Computed values

Within DFT (PBEsol), CaLaPt2Ni6B2 (P6/mmm) (+2% biaxial strain in the (0001) plane) is found to have a volume of 13.6 Å³ per atom.
Within SCAN, ordered Sn0.5Si0.125Ge0.375 (R3m) is found to have a volume of 28.4 Å³ per atom.
Within DFT (PBEsol), Sb2TeO6 (Ccce) is found to have a volume of 13.4 Å³ per atom.
Within HSEsol, W5TiNi2 (P-4m2) is found to have a volume of 14.2 Å³ per atom.
Hg2Mg5S4Se3 (R3m) (+1.5% biaxial strain in the (11-20) plane) was studied in hybrid DFT (HSE06), where its volume equals 25.5 Å³ per atom.
C6H9N3O2 (P21) was studied in SevenNet-0+D3(BJ) (machine-learned potential), where its volume equals 8.5 Å³ per atom. In experiments on C6H9N3O2 (P21), the volume is 9.02 Å³/atom (295 K, diffraction).
Within OFR2, Ba2Pt2Pd2Sb3 (I-4m2) is found to have a volume of 25.0 Å³ per atom.
RbSbSeTe (R3m) was studied in DFT (PBEsol), where its volume equals 33.1 Å³ per atom.
Within MACE-MPA-0 (machine-learned potential), PbTe (P63/mmc) (-1% uniaxial strain along [0001]) is found to have a volume of 35.7 Å³ per atom. Experimentally, unstrained PbTe (Fm-3m) has a volume of 29.18 Å³/atom (diffraction).
NbMo2Ge2Si4 (Fmm2) was studied in PET-OMAD-S (machine-learned potential), where its volume equals 14.2 Å³ per atom.
Within DFT (r2SCAN), AgPSe (Pnma) is found to have a volume of 22.7 Å³ per atom.
NbTiW4CN5 (Pm) was studied in r²SCAN+rVV10, where its volume equals 10.1 Å³ per atom.